Calculated properties

At the optB88-vdW level, GaBNP [P3m1] (-2.4% biaxial strain in the (0001) plane) shows a calculated band gap of 0.66 eV.
At the PBEsol0 level, lead telluride (PbTe) [P63/mmc, hexagonal] (+1.6% uniaxial strain along [11-20], other dimensions held) shows a calculated smallest direct gap of 0.911 eV, an energy relative to the unstrained cell of 1.630 meV/atom and a uniaxial stress, positive in tension of 0.953 GPa. As measured, unstrained PbTe (rocksalt, Fm-3m) has a smallest direct gap of 0.32 eV (300 K).
According to HSE06, ZrCrN [P4/nmm] has a calculated band gap of 0.00 eV.
According to LDA (VWN), Mg4RhCu [I422] (+6.75% shear strain between [110] and [001]) has a density of states within about 0.2 eV of the Fermi level of 0.274 states/eV per atom.
According to HSE06, Fr3CsBr4Cl4 [Amm2, orthorhombic] has a volume of 45.8 Å³/atom.
According to rev-vdW-DF2, Na2GeBr4 [Cmmm, orthorhombic] has a volume of 29.7 Å³/atom.
According to r2SCAN, ordered MgS0.5Te0.5 [P3m1, trigonal] has a lowest optical phonon at the zone centre (negative if imaginary) of 66.79 cm⁻¹, a mean lattice thermal conductivity at 300 K of 11.71 W/(m K), a lattice thermal conductivity across the c axis at 300 K of 12.81 W/(m K), a lattice thermal conductivity along the c axis at 300 K of 9.500 W/(m K) and a mean lattice thermal conductivity at 300 K with a single isotope of each element of 12.40 W/(m K).
At the vdW-DF-cx level, ZnSc4C2S [P-6m2, hexagonal] (remark: doubtful: it includes the strain energy of another functional's geometry) shows an energy of formation of -0.95 eV/atom.
At the r2SCAN level, ZrRuTe [F-43m] (+0.8% uniaxial strain along [111]) (remark: without LO-TO splitting) shows a top optical phonon of 211 cm-1.
At the sX-LDA level, ScGaCO [R-3m, rhombohedral] shows a calculated smallest direct gap of 1.913 eV.
According to OFR2, Ta3Ti3Ge2Si [P-62m] has a calculated band gap of 0.00 eV.
At the PET-MAD-S 1.6 (machine-learned potential) level, Rb2KTlI4 [P2/m] (-1.2% uniaxial strain along [100]) shows a volume of 47.1 Å³/atom.
According to PBEsol, Cs3Bi3Te2SSe3 [Cm] (remark: doubtful) has a static permittivity of 32.8.
At the optB88-vdW level, ZrSeTe [P-3m1, trigonal] shows a volume of 28.9 Å³/atom.
At the HSE03 level, the magnesium ruthenium boride MgRu2B2 [P4/mbm, tetragonal] shows a calculated band gap of 0.00 eV.
According to PBEsol, Fe2NiGa [F-43m] (on the lattice of Fe2NiSi) (remark: without LO-TO splitting) has a top optical phonon of 298 cm-1.
At the PBEsol+D3(BJ) level, the lithium potassium iodide Li2KI3 [P-4m2, tetragonal] (at 4 GPa) shows a volume of 27.5 Å³/atom.
At the MS1 level, the calcium lead telluride CaPbTe2 [R-3m, rhombohedral] shows an energy of formation of -1.03 eV/atom.
At the r2SCAN level, the Co-Ni-Cu-Sn compound Co3NiCu2Sn2 [Fmmm, orthorhombic] (remark: doubtful: it relaxed to a cell whose proportions differ from the given one's by over 8%) shows an energy of formation of 0.13 eV/atom.
According to PBEsol, the La-Pd-Pt compound La2PdPt [Amm2, orthorhombic] (remark: without LO-TO splitting) has a top optical phonon of 128 cm-1.
At the HSE06 level, Ba2PtO4 [Pbam] shows a density of 7.905 g/cm³, a mean distance to the nearest neighbour of 2.206 Å, a lattice constant a of 6.434 Å, a lattice constant b of 10.35 Å, a lattice constant c of 3.368 Å and a mean distance from the Ba site to its 7 nearest neighbours of 2.702 Å.
At the r2SCANh+SOC level, ordered CdS0.5Se0.5 [R3m, rhombohedral] shows a calculated band gap of 1.57 eV.
According to PBEsol, TlGa3Al2Sb6 [P3m1] has an energy of formation of -0.04 eV/atom.
According to r2SCAN+SOC, the Hf-Ta-Mo compound Hf2TaMo3 [Cmm2, orthorhombic] has an energy of formation of 0.06 eV/atom.
According to HSE06, GaAl3N4 [R-3m] (-1% biaxial strain in the (0001) plane) has a calculated band gap of 4.63 eV. As measured, Al0.75Ga0.25N (alloy, wurtzite, P63mc) has a band gap of 5.25 eV (film, 300 K, deep-UV photoluminescence).
At the LDA level, Ge3Sn6C [R3m] (at 1.5 GPa) shows a density of states within about 0.2 eV of the Fermi level of 0.128 states/eV per atom.
At the HSE06 level, Co2NiSi3P6 [C2, monoclinic] (-1.2% biaxial strain in the (010) plane) shows a volume of 16.1 Å³/atom.
According to HLE17, LiNbO3-type magnesium titanate (-1.5% uniaxial strain along [0001]) has a calculated band gap of 3.36 eV. Measurements on unstrained MgTiO3 (geikielite, R-3) find a band gap of 3.7 eV.
According to MS-B86bl, the Y-Hf-In compound YHfIn2 [P4/mmm, tetragonal] has an energy of formation of -0.29 eV/atom.
At the r2SCAN level, Li2SnGeSe3S [Cm] (-0.8% biaxial strain in the (100) plane) shows a longest distance from Ge to its first shell of neighbours of 2.376 Å and a strain normal to the (100) plane of 0.793 %.
At the HSE03 level, V4InSiC2 [P-6m2, hexagonal] shows a volume of 12.0 Å³/atom.
At the PBEsol level, Cr2MoRu [R-3m] shows a density of states within about 0.4 eV of the Fermi level of 1.570 states/eV per atom, a shear modulus (Hill average) of 108.6 GPa, a Young's modulus (Hill average) of 289.5 GPa, an elastic constant C11 of 433.4 GPa, an elastic constant C12 of 215.7 GPa and an elastic constant C13 of 215.3 GPa.